First-principles data

[SevenNet-0+D3(BJ) (machine-learned potential)] BiSbSe2Te [P2/m] (remark: without LO-TO splitting): ω_max(Γ) = 174 cm⁻¹; vs experiment: BiSbSe2Te (alloy, R-3m): highest zone-centre phonon 186.6 cm⁻¹ (5 K, Raman)
[HSE06 hybrid DFT] Bi3SbTe6, sheet: computed largest energy gap near the Fermi level = 1.221 eV, computed energy gap between occupied and unoccupied states = 1.221 eV
[DFT-LDA] W2SSe3 [P-3m1], neutral W vacancy (next to 6 Se), 36-atom cell (remark: doubtful): net spin magnetization integrated over the cell = 0.239 μB, highest spin magnetic moment among all atomic sites = 0.026 μB
[r2SCAN+D3(BJ)+SOC] (100) epsilon-Ag3Sn surface [Pmmn], 9.8 Å film: E_vac − EF = 4.44 eV
[DFT (PBE)] WGe [P213], P-on-Ge substitution, 12.5% P: average DOS within approximately ±0.4 eV of the Fermi level = 0.602 states/eV per atom
[GLLB-SC] WSSe [C2/m]: computed band-gap energy = 1.31 eV; vs experiment: WSSe (P3m1): optical gap 1.9 eV (film, 1 layer, 0 K, photoluminescence)
[DFT (PBEsol)] HfTi3O8 [C222]: lattice parameter a = 5.397 Å, length of lattice vector b = 9.841 Å, unit-cell parameter c = 5.403 Å, density = 5.209 g/cm^3, average nearest-neighbor distance ⟨dNN⟩ = 1.937 Å, mean bond length at the Ti site for 6-fold coordination = 1.959 Å
[r2SCAN+D3(BJ)] CdI2-type SnSe2, 2D sheet, 1 layer: hole effective mass (harmonic mean over directions) = 0.370 m0
[r2SCAN meta-GGA] WMo2C3 [P-6m2], (11-20) surface, 8.6 Å film: average DOS within approximately ±0.2 eV of the Fermi level = 0.383 states/eV per atom
[HSE06 hybrid DFT] LiCuBr2 [P-4m2], 2D sheet, 2 layers: electron affinity χ = 2.84 eV
[DFT (PBEsol)] beta-GaAlO3: lattice parameter a = 12.12 Å, length of lattice vector b = 3.000 Å, unit-cell parameter c = 5.718 Å, density = 4.756 g/cm^3, average nearest-neighbor distance ⟨dNN⟩ = 1.809 Å, β (conventional cell) = 103.5 °
[DFT (PBEsol)] Fe7Co5Pt2 [Cmmm]: magnetic moment per atom = 2.10 Bohr magnetons per atom
[rev-vdW-DF2] (11-20) PbCdSSe surface [R3m], 10.6 Å film: ionization energy = 5.40 eV
[DFT-LDA] (100) Al2PAs surface [Pmn21], 5.9 Å film: ionization energy = 5.64 eV
[DFT (PBE)] CaZn3Pd2 [Cmmm]: average DOS within approximately ±0.4 eV of the Fermi level = 0.399 states/eV per atom, ΔE_mix vs. P6/mmm CaPd5 and P6/mmm CaZn5 = -258.3 meV atom⁻¹
[DFT (PBEsol)] CsTlSnCl6 [F-43m] (remark: doubtful): hole effective mass (harmonic mean over directions) = 1.510 m0
[DFT (PBEsol)] (100) Cd2ZnS2Se surface [Imm2], 6.1 Å film: E_surf = 0.45 J/m²
[PBE+D3(BJ)] NbMoS4 [P-6m2], neutral H interstitial, 24-atom cell, from the pure elements: ΔEf = -0.46 eV
[DFT (PBE)] TaW3 [Fm-3m] (remark: doubtful: it includes the strain energy of another functional's geometry): E_form = -0.08 eV atom⁻¹
[DFT (PBE)] Fe, slab cut parallel to the (001) plane, about 7 Å thick, with Mn for the outermost Fe: average DOS within approximately ±0.2 eV of the Fermi level = 1.060 states/eV per atom, near-EF spin polarization = 41.12 %, highest spin magnetic moment among all atomic sites = 3.478 μB
[PET-OMat-S (machine-learned potential)] 1T-TiSe2, 2D sheet, 1 layer (remark: doubtful: it includes the strain energy of another functional's geometry): E_form = -1.11 eV atom⁻¹
[r2SCAN meta-GGA] C1b MnPtSb, As-on-Sb substitution, 1 in 8 (remark: doubtful: the average over energy may be far from the value at the Fermi level itself, and can even change the other way): near-EF spin polarization = 45.76 %
[DFT (PBEsol)] Fe3Ni2 [Immm]: magnetic moment per atom = 1.75 Bohr magnetons per atom; vs experiment: Fe0.6Ni0.4 (alloy, Fm-3m): saturation moment per atom 1.673 μB (5 K, SQUID magnetometry)
[PBE+D3] GeSiO4 [C2/m] (remark: doubtful: it includes the strain energy of another functional's geometry): E_form = -2.09 eV atom⁻¹
[optB88-vdW] YSc2InN4 [C2/m], neutral N vacancy (next to 2 In, 3 Sc and 1 Y), 32-atom cell: computed largest energy gap near the Fermi level = 0.562 eV, computed energy gap between occupied and unoccupied states = 0.000 eV
[DFT-LDA] ZrSnS3Se [P3m1], neutral Se vacancy, 24-atom cell (remark: doubtful: the moment doesn't fit the electron count, so bands are partly filled on this k-mesh): computed largest energy gap near the Fermi level = 0.652 eV, computed energy gap between occupied and unoccupied states = 0.000 eV
[r2SCAN meta-GGA] (10-10) C14 Mg2Y surface [P63/mmc], 5.2 Å film: E_vac − EF = 3.41 eV
[DFT (PBE)] (11-20) SnGe4C surface [P3m1], 7.8 Å film: electron affinity χ = 4.23 eV
[r2SCAN meta-GGA] 2H-MoSe2, neutral Mo-on-Se antisite defect, 24-atom cell, Mo-rich (remark: doubtful: it includes the strain energy of another functional's geometry): ΔEf = 3.64 eV
[PBE+D3(BJ)] ZrTiSeTe3 [Pm], Sb-on-Te substitution (site 3 of 6), 8.33% Sb: lattice parameter a = 6.469 Å, length of lattice vector b = 3.717 Å, unit-cell parameter c = 12.75 Å, mean dopant-site bond length (CN = 3) = 2.875 Å, relative change in volume per atom = -1.038 %
[DFT (PBE)] Ta2Nb2AsP3 [Cm], Hf-on-Nb substitution (site 1 of 2), 16.7% Hf: computed energy gap between occupied and unoccupied states = 0.000 eV
[PET-OMAD-S (machine-learned potential)] Ga5AlN6 [P31m]: E_form = -0.76 eV atom⁻¹